Compound & Space group & Case & Functional & Remark & Mean atomic volume [Å³/atom] & experiment \\
\hline
intermetallic V$_2$Cu$_3$Zn & No. 123 & - & r2SCAN+rVV10 & - & 12.2 & - \\
ordered RuGe$_{0.2}$Si$_{0.8}$ & No. 123 & - & PET-MAD-S 1.6 (machine-learned potential) & - & 12.6 & - \\
B$_3$As$_2$Sb & No. 156 & (10-10) plane strained biaxially by -0.75% & PET-OMat-S (machine-learned potential) & - & 15.3 & - \\
intermetallic TiMo$_2$Ga$_9$ & No. 69 & - & HSE06 & - & 15.0 & - \\
intermetallic VCrW & No. 107 & - & SevenNet-l3i5 (machine-learned potential) & - & 13.6 & - \\
intermetallic Ti$_2$PtPdGa$_2$ & No. 187 & at p = 8 GPa & PBEsol & - & 14.2 & - \\
AlSe (aluminum selenide) & No. 194 & - & rev-vdW-DF2 & - & 24.3 & - \\
intermetallic Mg$_5$PdAl & No. 123 & - & r2SCAN & - & 20.4 & - \\
intermetallic Zr$_2$Pt$_2$GaAl & No. 187 & - & MACE-MPA-0 (machine-learned potential) & - & 17.6 & - \\
IrRh & P-6m2 & - & r2SCAN+rVV10 & - & 14.0 & - \\
intermetallic ScTiCu$_2$ & No. 51 & - & SevenNet-l3i5 (machine-learned potential) & doubtful & 16.0 & - \\
intermetallic LaZr$_2$Ir$_2$ & No. 139 & at p = 1 GPa & mBEEF & - & 22.1 & - \\
ordered Sn$_{0.5}$Si$_{0.5}$P & No. 122 & - & vdW-DF & - & 24.0 & - \\
Ta2PtTi3 & R-3m & - & HSE06 & - & 16.8 & - \\
CaCuTeF & P4/nmm & -0.75% biaxial strain in the (001) plane & HSE06 & - & 19.0 & - \\
YRu$_2$P$_2$ (yttrium ruthenium phosphide) & No. 139 & - & PBEsol & - & 15.3 & - \\
RbYTe$_2$ (rubidium yttrium telluride) & No. 194 & - & r2SCAN & - & 37.6 & - \\
NiAs-type MgSe & - & (0001) plane strained biaxially by -0.75% & r2SCAN & - & 20.2 & - \\
Cd$_2$Hg$_3$S$_3$Se$_2$ & No. 44 & (001) plane strained biaxially by -2.4% & HSE06 & - & 26.7 & - \\
Zn2Cd2SeS3 & P1 & - & BLYP & - & 25.0 & - \\
LiC$_2$O$_2$ & No. 12 & - & HSE06 & - & 11.3 & - \\
V$_2$CuS$_4$ (vanadium copper sulfide) & No. 44 & at p = 20 GPa & HSEsol & - & 13.6 & - \\
delafossite PtCoO$_2$ & - & (0001) plane strained biaxially by +2.4% & PBEsol & - & 10.5 & - \\
ordered NbMo$_{2.5}$W$_{0.5}$ & No. 139 & - & PBEsol & - & 15.8 & - \\
Ru$_3$Sn$_2$Si (ruthenium tin silicide) & No. 65 & - & SevenNet-l3i5 (machine-learned potential) & doubtful: it relaxed to a cell whose proportions differ from the given one's by over 8% & 16.5 & - \\
famatinite Cu$_3$SbS$_4$ & - & - & PET-MAD-S 1.6 (machine-learned potential) & - & 19.4 & volume 19.49 Å³/atom (diffraction) \\
Ga8P7As & F-43m & - & PET-MAD-S 1.6+D3(BJ) (machine-learned potential) & - & 20.2 & - \\
Na$_2$TlInBr$_4$ (sodium thallium indium bromide) & No. 10 & uniaxial strain ε = +3% along [100] & N12 & - & 31.7 & - \\
O & No. 63 & at p = 6 GPa & vdW-DF-cx & - & 9.6 & - \\
CsRb$_3$N$_6$I$_2$ & No. 75 & - & HSE06 & - & 28.4 & - \\
intermetallic TiTaW$_2$ & No. 216 & - & rVV10 & - & 16.9 & - \\
CaIn$_2$Si$_2$ (calcium indium silicide) & No. 12 & - & HSE06 & - & 24.4 & - \\